First-principles data

## CaLa2Ag3 [P4/mmm], (001) surface, ending in half a plane of Ca over Ag
DFT-r2SCAN results
work function φ: 2.4 eV

## cubic Sc2O3, O-site H (HO)
DD-RSH-CAM results
zero-phonon line for hole capture in charge state 0: 6.09 eV
lattice relaxation energy for hole capture by the 0 charge state: 1.06 eV
average phonon energy ⟨ħω⟩ for hole trapping at a defect of charge 0: 72 meV
lower-bound Huang-Rhys factor for capture of a hole by the defect with charge 0: 14.7
classical NMP hole-capture barrier (initial charge state 0): 5.95 eV
PL band maximum ħω_max for radiative capture of a VBM hole in charge state 0: 5.03 eV

## Ca2RuO4 [Pbca]
DFT-r2SCAN results
average volume per atom: 13 A^3/atom
observed: volume = 12.69 Å³/atom (diffraction)

## BaYCuTe3 [Cmcm], Y on Ba's site, in the growth that favours it most
r2SCAN+rVV10 with HSE06 band edges results
energy of defect formation with the Fermi level at the gap centre: 0.94 eV

## SrCa4O5 [C2/m], Sr vacancy
r2SCAN with HSE06 band edges results
(-/2-) level relative to the valence band maximum: 1.32 eV
(-/2-) level's depth below the conduction band minimum: 3.84 eV

## Ga3AlP4 [I-42m, tetragonal], Ga-site Mg (MgGa), site 4d at 0 0.5 0.25
r2SCAN with HSE06 band edges results
(0/-) level relative to the valence band maximum: 0.07 eV
(0/-) level's depth below the conduction band minimum: 2.22 eV

## CaFe3Ti4O12 [Im-3, cubic], neutral vacant O site (VO), O-rich
r2SCAN+U results
total magnetic moment change ΔM: 0.0 μ_B

## monoclinic HfO2 [P2_1/c, monoclinic], H–H complex (H_{i}–H_{i})
DFT-HSE06 results
metastable (-/2-) level relative to the valence band maximum: 3.69 eV
metastable (-/2-) level's depth below the conduction band minimum: 1.99 eV

## Ag2In2Te3S [C2], Ag vacancy
r2SCAN+rVV10 with HSE06 band edges results
(0/-) level relative to the valence band maximum: 0.04 eV
(0/-) level's depth below the conduction band minimum: 1.02 eV

## scheelite-type SrZnF4
DFT-r2SCAN results
average volume per atom: 14 A^3/atom
observed: volume = 14.42 Å³/atom (diffraction)

## Ag3AuF12 [P-1, triclinic], (001) face, outermost layer a half-occupied layer of F, subsurface F and F
DFT-r2SCAN results
work function φ: 8.9 eV

## NiPt [C2/m], (100) surface, ending in Ni over Pt
DFT-r2SCAN results
work function φ: 5.1 eV